First-principles data

CsNaI2 (space group #123) was studied in HSE06, where its calculated band gap equals 4.06 eV.
hexagonal close-packed Ru (at 4.5 GPa) was studied in PBEsol (remark: without LO-TO splitting), where its top optical phonon equals 275 cm⁻¹.
Within AM05, Mo2CGe (space group P63/mmc) (on the lattice of Ti2CGe) is found to have a density of states within about 0.2 eV of the Fermi level of 0.561 states/eV per atom.
Within HSEsol, LaNbSe4 (space group C2/c) is found to have a calculated band gap of 0.48 eV.
Within EAM (force field), Zr2Ni (space group #140) (-1.2% uniaxial strain along [100]) is found to have a volume of 17.8 Å³ per atom. In the lab, unstrained Zr2Ni (I4/mcm) shows a volume of 18.32 Å³/atom (diffraction).
Within PBE, HfTaC2 (space group P4/nmm) (2 + 2 superlattice) is found to have a density of states within about 0.4 eV of the Fermi level of 0.271 states/eV per atom.
WSi (space group #221) was studied in r²SCAN, where its volume equals 14.0 Å³ per atom.
Within GLLB-SC, cubic K3Bi (at 1.5 GPa) is found to have a mean electron mass of 0.17 electron masses.
zinc-blende ZnTe (+3% biaxial strain in the (001) plane) was studied in Stillinger-Weber (force field), where its volume equals 29.1 Å³ per atom. Measurements on unstrained ZnTe (F-43m) find a volume of 28.08 Å³/atom (diffraction).
CaB6 (space group #221) was studied in MS2, where its calculated band gap equals 0.00 eV. In experiments on it, the band gap is 1.15 eV (cubic hexaboride, single crystal, ARPES combined with RIXS and x-ray absorption).
Within PBEsol, TiVSi2 (space group #123) (remark: without LO-TO splitting) is found to have a top optical phonon of 443 cm⁻¹.
Within PBEsol, Na2HCl (space group #123) is found to have a volume of 19.3 Å³ per atom.
CaCuO2 (space group #123) (+2% biaxial strain in the (100) plane) was studied in PBEsol, where its lattice constant c equals 3.211 Å, its density equals 4.773 g/cm³, its mean distance to the nearest neighbour equals 2.049 Å, its shortest distance from O to its first shell of neighbours equals 1.887 Å, its longest distance from O to its first shell of neighbours equals 1.947 Å and its strain normal to the (100) plane equals -1.148 %. Measurements on unstrained CaCuO2 (P4/mmm) find a = 3.853, c = 3.177 Å (powder).
Within PBE+rVV10L, BN (space group #194) is found to have a volume of 5.4 Å³ per atom. Experimentally, BN (F-43m) has a volume of 5.91 Å³/atom (diffraction).
AgPt (space group #123) was studied in optB88-vdW, where its density of states within about 0.4 eV of the Fermi level equals 0.695 states/eV per atom.
Within LDA, SrZn2Sb2 (space group #164) (remark: doubtful) is found to have a density of states within about 0.2 eV of the Fermi level of 0.043 states/eV per atom.
rock-salt PbSe was studied in LDA, where its shear modulus (Hill average) equals 31.63 GPa, its Young's modulus (Hill average) equals 80.46 GPa, its elastic constant C11 equals 149.4 GPa, its elastic constant C12 equals 13.50 GPa, its elastic constant C44 equals 17.88 GPa and its highest zone-centre vibration of the computed cell equals 98.08 cm⁻¹. Experimentally, it has a shear modulus of 25.3 GPa (rock salt, ultrasonic sound velocity), a Young's modulus of 64.3 GPa (polycrystal, resonant ultrasound spectroscopy), a C11 of 123.7 GPa (rock salt, 298 K), a C12 of 19.7 GPa (rock salt, 77.4 K) and a C44 of 16 GPa (cubic).
B2 RuTi (space group #221) was studied in r²SCAN, where its volume equals 14.5 Å³ per atom. In the lab, RuTi (Pm-3m) shows a volume of 14.47 Å³/atom (diffraction).
BeTe (space group F-43m) (-0.8% biaxial strain in the (001) plane) was studied in PET-MAD-S 1.6 (machine-learned potential), where its energy relative to the unstrained cell equals 0.793 meV/atom and its mean in-plane stress, positive in tension equals -0.755 GPa.
Within PET-OMAD-S (machine-learned potential), wurtzite BP (space group #186) (+1% biaxial strain in the (0001) plane) is found to have a lowest optical phonon at the zone centre (negative if imaginary) of 188.2 cm⁻¹, a mean lattice thermal conductivity at 300 K of 394.6 W/(m K), a lattice thermal conductivity across the c axis at 300 K of 417.5 W/(m K), a lattice thermal conductivity along the c axis at 300 K of 348.7 W/(m K) and a mean lattice thermal conductivity at 300 K with a single isotope of each element of 425.7 W/(m K). In experiments on unstrained BP (cubic, F-43m), the thermal conductivity is 500 W/(m K) (298 K). In experiments on unstrained BP (zincblende, F-43m), the thermal conductivity is 4.6 W/(cm K).
Within PBE, wurtzite ZnO (space group P63mc) (+1.6% biaxial strain in the (0001) plane, other dimensions held) is found to have a hole mass (harmonic mean over directions) of 0.446 m_e. Measurements on unstrained ZnO (P63mc) find a hole mass of 0.59 m_e (overall value).
TiAgAl (space group #107) was studied in PBE, where its energy of formation equals -0.22 eV per atom.
Within PBEsol, HgAlGaS4 (space group #82) is found to have a bulk modulus of 41 GPa.
HgZnS2 (space group #186) was studied in Stillinger-Weber (force field) (remark: without LO-TO splitting), where its top optical phonon equals 450 cm⁻¹.
CdPbSe2 (space group #115) was studied in PBEsol, where its volume equals 33.0 Å³ per atom.
Within PBEsol, AlCu (space group R-3m) (on the lattice of PtCu) is found to have a resistivity from phonons at 300 K (in the basal plane) of 5.821 μΩ cm, a resistivity from phonons at 300 K (along c) of 6.796 μΩ cm, an electron-phonon coupling constant λ of 0.311 and an electrons' mean free path at 300 K of 14.50 nm. Experiment gives unstrained AlCu (C2/m) a resistivity of 11.4 μΩ cm.
Within GLLB-SC, MgZn2S3 (space group #119) (on the lattice of CdZn2S3) is found to have a hole mass (harmonic mean over directions) of 0.543 m_e.
ZrSiC2 (space group #156) (-1.5% biaxial strain in the (0001) plane) was studied in PBEsol, where its elastic constant C33 equals 261.3 GPa, its elastic constant C44 equals 19.63 GPa, its energy relative to the unstrained cell equals 4.187 meV/atom, its mean in-plane stress, positive in tension equals -3.398 GPa, its Poisson's ratio (Hill average) equals 0.377 and its longitudinal speed of sound in a polycrystal equals 7.175 km/s.
GaAlN2 (space group #160) was studied in PBEsol, where its mean electron mass equals 0.22 electron masses.
1T-PdTe2 was studied in PET-MAD-S 1.6 (machine-learned potential), where its volume equals 25.3 Å³ per atom. As measured, it has a volume of 23.90 Å³/atom (113 K, diffraction).
Si3NbN4 (space group Pm-3m) was studied in PBEsol (remark: without LO-TO splitting), where its top optical phonon equals 541 cm⁻¹.
D022 NbPd3 was studied in PBEsol, where its resistivity times mean free path, ρλ (in the basal plane) equals 11.58 10⁻¹⁶ Ω m² and its resistivity times mean free path, ρλ (along c) equals 17.89 10⁻¹⁶ Ω m².